{"formula": "Co2DyGe2", "sg": "I4/mmm", "xc": "r²SCAN", "reflectivity for light of wavelength 450 nm [%]": 43, "reflectivity for light of wavelength 550 nm [%]": 42, "reflectivity for light of wavelength 633 nm [%]": 45, "reflectivity for light of wavelength 650 nm [%]": 45}
{"formula": "Mo2AlC", "sg": "R3m", "xc": "r²SCAN", "electron occupation of the 4d subshell per molybdenum atom": 5.2, "DOS-weighted average of E − E_F over occupied Mo 4d states [eV]": -3.52, "electron occupation of the 3p subshell per aluminum atom": 2.1, "DOS-weighted average of E − E_F over occupied Al 3p states [eV]": -3.82, "electron occupation of the 2p subshell per carbon atom": 3.0, "DOS-weighted average of E − E_F over occupied C 2p states [eV]": -5.79}
{"formula": "PtNi2Co", "sg": "I4/mmm", "xc": "r²SCAN", "bare Drude plasma energy [eV]": 6.43, "smallest principal value of unscreened ħω_p [eV]": 6.37, "plasmonic FOM (−Re ε/Im ε) at 633 nm": 0.38, "fraction of incident sunlight absorbed by an opaque specimen [%]": 29, "fraction of daylight transmitted by a 10-nm-thick film [%]": 15, "width of the hyperbolic region [eV]": 0.00}
{"formula": "C3H10CdCl2O2S", "sg": "Pna21", "xc": "r²SCAN+rVV10", "hole effective mass along the c axis [m_0]": 3.8, "hole effective mass along the a axis [m_0]": 24}
{"formula": "Zr2SiP3", "sg": "P-4m2", "xc": "r²SCAN", "ρλ along the worst axis [×10⁻¹⁶ Ω m²]": 77.5}
{"formula": "tin monotelluride", "sg": "Pnma", "xc": "r²SCAN+rVV10 shifted to the HSE06 gap", "refractive index extrapolated to infinite wavelength": 4.42, "ε_∞": 19.6, "n at 589 nm": 5.71, "static electronic birefringence": 0.561, "birefringence Δn at 589 nm": 0.717, "lowest photon energy with direct absorption coefficient α_dir ≥ 1 μm⁻¹ [eV]": 1.15, "measured": "SnTe (Fm-3m): refractive index = 6.5, electronic permittivity = 45"}
{"formula": "PtLa3Si2", "sg": "Pnma", "xc": "r²SCAN", "magnetic moment [Bohr magnetons per atom]": 0.14}
{"formula": "TaIrCu", "sg": "Imm2", "xc": "r²SCAN", "Ir–Cu nearest-neighbor distance [Å]": 2.70, "Ta–Cu nearest-neighbor distance [Å]": 2.70}
{"formula": "SrHg2In2", "sg": "I4/mmm", "xc": "r²SCAN", "imaginary dielectric function ε_2 (interband only) at 3 eV": 13, "imaginary dielectric function ε_2 (interband only) at 5 eV": 3.1}
{"formula": "Bi3AgPd12", "sg": "P4/mmm", "xc": "r²SCAN", "electron occupation of the 4d subshell per palladium atom": 9.4, "DOS-weighted average of E − E_F over occupied Pd 4d states [eV]": -2.59, "electron occupation of the 4d subshell per silver atom": 9.8, "DOS-weighted average of E − E_F over occupied Ag 4d states [eV]": -4.15, "electron occupation of the 6s subshell per bismuth atom": 1.7, "DOS-weighted average of E − E_F over occupied Bi 6s states [eV]": -11.33}
{"formula": "Pu3KCs4O12", "sg": "Immm", "xc": "r²SCAN", "m_e* (DOS) [m_0]": 1.8, "effective density of states in the conduction band at 300 K [cm⁻³]": 6.1e+19, "energy offset of the next same-spin conduction band [eV]": 0.27, "energy distance to the bottom of the conduction band of opposite spin [eV]": 0.40, "effective hole mass [m_0]": 5.4, "m_h* (DOS) [m_0]": 5.0}
{"formula": "GaCu2Ti2", "sg": "P4/mbm", "xc": "r²SCAN", "E_form [eV per atom]": -0.21}
{"formula": "VMgSiO5", "sg": "P1", "xc": "r²SCAN+U", "volume per atom [A^3/atom]": 10.3}
{"formula": "C22H20CoN6O10", "sg": "P-1", "xc": "HSE", "calculated bandgap energy [eV]": 2.86}
{"formula": "InPd2Mg8", "sg": "C2/m", "xc": "r²SCAN", "E_form [eV per atom]": -0.29}
{"formula": "C14H10ClP", "sg": "P21", "xc": "r²SCAN with spin–orbit coupling", "valence-band spin splitting [meV]": 0.00, "conduction band spin-splitting energy [meV]": 0.00}